Calculated properties

Within optB86b-vdW, LiNO3 [R-3c, #167] is found to have a lattice parameter a of 4.700 Å and a lattice constant c of 14.975 Å. In experiments on it, a = 4.692, c = 15.215 Å (single crystal, single-crystal X-ray diffraction).
the calcium carbide CaC2 [I4/mmm, #139] was studied in MS2, where its atomic volume equals 16 Å³/atom. Experimentally, CaC2 (P-1) has a volume of 16.32 Å³/atom (diffraction).
CaC2-type LuC2 was studied in PET-OMATPES (a learned potential that was trained on r2SCAN), at its own relaxed structure and not DFT's, where its formation energy from the elements equals -0.4 eV per atom. In experiments on LuC2 (I4/mmm), the formation enthalpy is -117 kJ/mol, or -0.404 eV/atom (298 K).
β-FeSe [P4/nmm, #129] was studied in MS2, where its spin moment at the Fe site equals 2.83 μB.